Simulation summary

1. MgPbS2 (P3m1): DFT-PBEsol theoretical Eg^dir 1.109 eV
2. SnSb2Te4, two-dimensional (2D) nanosheet: DFT-HSE06 (remark: doubtful) theoretical Eg^dir 1.000 eV
3. SnTiCa2O6 (Amm2): DFT-r2SCAN theoretical Eg^dir 3.981 eV
4. MgFBr (P63/mmc), +2.4% uniaxial strain along [1-100], other dimensions held: LAK theoretical Eg^dir 4.510 eV
5. ordered Mg0.5Zn0.5O (I-42d): DFT (LDA) theoretical Eg^dir 1.973 eV [measured: Mg0.5Zn0.5O (alloy, P63mc): band gap = 4.5 eV (film)]
6. MgSiN2 (P3m1), on the lattice of MgGeN2: DFT-HSE06 theoretical Eg^dir 2.086 eV [measured: MgSiN2 (Pna21): smallest direct gap = 6.35 eV (film, optical transmittance)]
7. Ge4STe3 (Pm), +2% uniaxial strain along [001]: DFT-HSE06 (remark: doubtful: the step to a band edge, which was taken from another method's bands, may not hold here) theoretical Eg^dir 0.716 eV
8. AlGaAsP (Pmm2): HSE06@PBE theoretical Eg^dir 2.145 eV